Calculated properties

formula & space group & system & functional & remark & result & experimental value \\
\hline
barium titanium manganese oxide Ba2TiMnO6 & P4/mmm, no. 123 & - & PBEsol & not the ground state & mean atomic volume 12.2 Å³/atom & - \\
zinc-blende Si0.5Ge0.5(110) & F-43m, no. 216 & 9.8 Å thick hydrogen-passivated film & LDA & - & VBM depth below vacuum 4.62 eV & - \\
hafnium titanium carbide Hf2TiC3 & Immm, no. 71 & (010) face, 4.5 Å thin film & SevenNet-l3i5 (machine-learned potential) & - & surface energy σ 1.74 J/m2 & - \\
ordered MgS0.375Se0.625 & R3m, no. 160 & As_S defect (site 3 of 3), with 11.1% arsenic & LDA & - & total spin magnetic moment of the cell 1 μB; maximum atom-resolved spin moment 0.566 μB & - \\
Al3AsPSb & Cm, no. 8 & V_Al⁰ defect (next to 1 As, 1 P and 2 Sb), 54-atom host supercell, chemical potentials taken from the elemental phases & PBEsol & doubtful & ΔEf 2.69 eV & - \\
FeSi-type RuSi & P213 & - & r2SCAN0 & doubtful: the step to a band edge, which was taken from another method's bands, may not hold here & theoretical min. direct gap 1.468 eV & band gap 0.31 eV (activated resistivity) \\
Al2Cu intermetallic & P-3m1, no. 164 & Co_Cu defect, 1-in-9 replacement & LDA & doubtful & electronic density of states near the Fermi level (within about 0.4 eV) 0.312 states/eV per atom & - \\
CdCl2-type cadmium dibromide & - & - & LDA & - & mean atomic volume 26.8 Å³/atom & - \\
WMoS2Se2 & - & sheet, under +2.25% of biaxial strain in its plane & HSE06 & - & EA 4.06 eV & - \\
InBAlAs3 & Imm2 & (100) surface, 3.8 Å film & PBEsol & - & VBM depth below vacuum 4.50 eV & - \\
Sn3N4 & P31c & neutral Sn vacancy (site 2 of 2), 28-atom cell & r2SCAN & - & total spin magnetic moment of the cell 4 μB; maximum atom-resolved spin moment 1.007 μB & - \\
SnSi2Ge3 & P3m1 & - & r2SCAN & - & electronic density of states near the Fermi level (within about 0.4 eV) 0.057 states/eV per atom & - \\
white tin (elemental tin) & - & (110) face, 12.4 Å thin film & PBEsol & - & mean nearest-neighbour distance 2.996 Å; z_max − z_min of the slab's atomic positions 10.34 Å; shortest nearest-neighbor distance 2.980 Å & - \\
LiRuIn2 intermetallic & Fm-3m, no. 225 & (110) face, 4.5 Å thin film & r2SCAN & - & theoretical bandgap 0.00 eV & - \\
carborundum (SiC) & Cm, no. 8 & Al_Si defect (site 5 of 5), 1-in-15 replacement & GFN1-xTB (tight binding) & doubtful: this method may have relaxed the cell to another structure than the given one & electronic density of states near the Fermi level (within about 0.4 eV) 0.153 states/eV per atom & - \\
AsSiTa(100) & P4/nmm, no. 129 & 7.0 Å thin film & PBEsol & - & work function Φ 4.57 eV & - \\